Simulation summary

r²SCAN gives the (100) surface of Rh8Zn5B4 (Cmmm) a vacuum work function of 4.45 eV.
r2SCAN+rVV10 gives the (0001) facet of PbSnO3 (lead tin oxide) (R-3, rhombohedral) a surface formation energy of 0.13 J/m^2.
HSE06 predicts that Bi3B5O12 (Pnma, orthorhombic) has a HSE06 Fermi surface complexity factor for electrons of 1.8, an effective mass m* of electrons along the axis of smallest mass from the HSE06 hybrid functional of 1.40 m_e, a smallest HSE06-calculated vertical energy difference between the electron band and the next band near the CB edge of 0.00 eV, an assured electron complexity factor (HSE06) of 1.8, an assured HSE06 electron DOS effective mass of 3.61 m_e and a minimum vertical separation between the two lowest conduction bands near the CBM (HSE06, up to 5 eV) of 0.00 eV.
HSEsol gives Tl2SeBr2Cl4 (I4/m, tetragonal) a calculated bandgap energy of 2.81 eV.
Boltzmann equation in PBEsol predicts that perovskite CaTiO3 (Pnma, orthorhombic) (temperature: 300) has an average lattice thermal conductivity at room temperature from the Boltzmann transport equation (PBEsol) of 3.27 W/m-K, a PBEsol Boltzmann-transport lattice thermal conductivity κ_l along the lowest-κ direction at room temperature of 3.14 W/m-K, a lattice thermal conductivity anisotropy κ_max/κ_min at room temperature (PBEsol, BTE) of 1.11, a mean frequency-normalised phonon broadening at room temperature from Boltzmann transport with the PBEsol functional of 5.65 % and a ratio of off-diagonal to total phonon thermal conductivity at room temperature in a PBEsol BTE calculation of 38.30 %. Experiment gives it a thermal conductivity of 4.7 W/(m K) (ceramic, 298 K, 2.2% porosity).
time-dependent r2SCAN gives Ru2TcGa intermetallic (Fm-3m, cubic) an energy of the dominant peak in the electron energy-loss spectrum from time-dependent DFT of 26.4 eV.
r²SCAN predicts that Gd2InSbO7 (Imma, orthorhombic) has a magnetic moment per atom of 0.00 μB/atom.
r²SCAN predicts that the (100) facet of Sc3RuC4 (scandium ruthenium carbide) (Immm, orthorhombic) has a vacuum work function of 3.55 eV.
r²SCAN gives CuGaSeS (I212121, orthorhombic) a magnetic moment per atom of 0.00 μB/atom.
r2SCAN, quasi-harmonic to first order predicts that ScTi3N4 (scandium titanium nitride) (R-3m, rhombohedral) has a mean linear thermal expansion coefficient at room temperature from r2SCAN of 7.3 ×10⁻⁶ K⁻¹, a linear thermal expansivity α averaged from 300 K to 1000 K using the r2SCAN meta-GGA of 8.93 ×10⁻⁶ K⁻¹, a r2SCAN Grüneisen parameter γ at room temperature of 1.87 and a (∂P/∂T)_V at room temperature (r2SCAN) of 5.84 MPa/K.
HSE06 predicts that Ba4Nb2O9 (P321) (remark: without LO-TO splitting) has an ω_max(Γ) of 805 cm-1.
r²SCAN gives perovskite LuGaO3 a shear modulus of elasticity of 96 GPa and a modulus of elasticity of 250 GPa.
r2SCAN, from the optical spectrum gives InHf3N2 (indium hafnium nitride) (P63/mmc, hexagonal) (wavelength: 633, thickness: 10) an ω_p,intra of 3.04 eV.
anisotropic Eliashberg theory in r2SCAN gives Ti3Ru intermetallic (Immm, orthorhombic) a superconducting transition temperature from anisotropic Eliashberg theory in r2SCAN, including any correction for spin-orbit coupling of 7.6 K.
r2SCAN+U gives CaCr3(P2O7)2 (P21/c, monoclinic) a highest magnetic moment on any atom of 3.19 μB, a spontaneous magnetization of 0.00 T and an energy by which FM order is favored over the best competing order of -9 meV per magnetic atom.
r²SCAN gives the (321) facet of W3Al2C (tungsten aluminum carbide) (P4132, cubic) a surface formation energy of 2.39 J/m^2.
the Boltzmann equation for a metal (on r2SCAN's electron-phonon coupling, with PBEsol's spin-orbit correction) predicts that BaAg2Au4 intermetallic (I4/mmm, tetragonal) has an electronic mean free path ℓ at room temperature from r²SCAN, with any spin–orbit coupling correction included of 7.1 nm, an intrinsic (phonon-limited) resistivity ρ_e-ph at room temperature (r²SCAN plus SOC correction, if any) of 27.31 micro-ohm cm, a r2SCAN resistivity of a square wire of width 8 nm at room temperature, including any spin-orbit correction of 45.7 micro-ohm cm, an electron momentum relaxation time at room temperature (Drude model) of 8.9 fs, a ρ_max/ρ_min over directions (r2SCAN, SOC-corrected where applicable) of 2.14 and a minimum over directions of the phonon-limited resistivity ρ at room temperature (r2SCAN, with SOC correction if any) of 22.46 micro-ohm cm.
PBEsol gives ZrZn2 intermetallic (P63/mmc, hexagonal) a mean spin polarization of the phonon-limited electrical conductivity of -28 %, a phonon-limited current spin polarization P, maximized over direction of 39 %, a magnitude of the average transport spin polarization (electron–phonon scattering only) of 28 % and a phonon-limited electrical resistivity at room temperature in the lowest-resistivity direction of 64.18 micro-ohm cm.
r2SCAN+rVV10 gives Cu2HgGeTe4 (I-4) (temperature: 300) (remark: without scattering by electrons) a lattice thermal conductivity along the most conductive direction at room temperature (BTE, r2SCAN) of 2.35 W/m-K, an isotropic average of the lattice thermal conductivity tensor at room temperature without isotopic disorder (phonon Boltzmann equation, r2SCAN meta-GGA) of 2.26 W/m-K, a κ_L along a at room temperature (BTE, r2SCAN) of 2.35 W/m-K, a phonon thermal conductivity along b at room temperature from r²SCAN Boltzmann transport calculations of 2.35 W/m-K and a c-axis lattice thermal conductivity at room temperature from the Boltzmann transport equation with r2SCAN of 2.01 W/m-K.
r2SCAN+rVV10 predicts that the (001) surface of Ag2In2TeS3 (C2) has a surface formation energy of 0.47 J/m^2.
r2SCAN+rVV10 predicts that ZrGeO4 (I41/a) has a magnetic moment per atom of 0.00 μB/atom.
r²SCAN predicts that Sr2PtSi3 (strontium platinum silicide) (P6/mmm, hexagonal) has a middle principal plasma frequency normalised by the highest of 1, a solar absorptance of a flat surface of 56 %, a visible light transmittance of a film 10 nm thick of 42 %, a localised surface plasmon Q factor (−ε_1/ε_2) for 300 nm light of 0.22, a reflectance at 300 nm of 46 % and a difference in reflectivity between polarization directions at a wavelength of 300 nm of 25 points.
r2SCAN, with independent particles predicts that TbCuSn2 intermetallic (P4/nmm, tetragonal) has a film extinction coefficient at 193 nm of 2.20, a Re(ñ) of the film at 193 nm of 1.26 and a film thickness required to reach an optical density of 3 at 193 nm of 50 nm.
QSGW gives GaS (gallium sulfide) (R-3m, rhombohedral) a calculated bandgap energy of 3.12 eV. When GaS (3-layer polytype, R-3m) is measured, the band gap is 2.55 eV (film, room-temperature photoluminescence).